Q: What does r²SCAN+rVV10 give for Na4YbSi2Te6 (C2)?
A: The cell volume per atom is 30 A^3/atom.

Q: What does r²SCAN give for intermetallic SrRh$_{2}$Ga$_{3}$ (Cmcm)?
A: The cell volume per atom is 19 A^3/atom.

Q: What does r²SCAN give for the niobium germanide NbGe (Cmcm)?
A: The cell volume per atom is 17 A^3/atom.

Q: What does r²SCAN+rVV10 give for the gallium zirconium bromide GaZrBr$_{7}$ (Pc)?
A: The cell volume per atom is 36 A^3/atom.

When Ca2Os3B5 (C2) is measured, the volume is 14.06 Å³/atom (diffraction).
Task: estimate the r²SCAN result for Ca2Os3B5 (C2).
Answer: cell volume per atom 14 A^3/atom

Task: estimate the r²SCAN+rVV10 result for Rb2SiTeSe2 (C2/m).
Answer: cell volume per atom 35 A^3/atom

Experiment gives Ba3InSe4Cl (I4/mcm) a volume of 30.39 Å³/atom (153 K, diffraction).
Task: estimate the r²SCAN+rVV10 result for Ba$_{3}$InSe$_{4}$Cl (I4/mcm).
Answer: cell volume per atom 31 A^3/atom

Q: What does r²SCAN+rVV10 give for TiSbS$_{4}$ (P2/m)?
A: The cell volume per atom is 22 A^3/atom.

Q: What does r²SCAN+rVV10 give for GaGeBr (Cmcm)?
A: The cell volume per atom is 26 A^3/atom.

Q: What does r²SCAN give for VMo3Ga2C2 (P3m1)?
A: The cell volume per atom is 13 A^3/atom.

Q: What does r²SCAN+U give for Br6CsHgU (P-31c)?
A: The cell volume per atom is 44 A^3/atom.

Task: estimate the r²SCAN result for intermetallic FeCoNi$_{2}$ (P4/mmm).
Answer: cell volume per atom 11 A^3/atom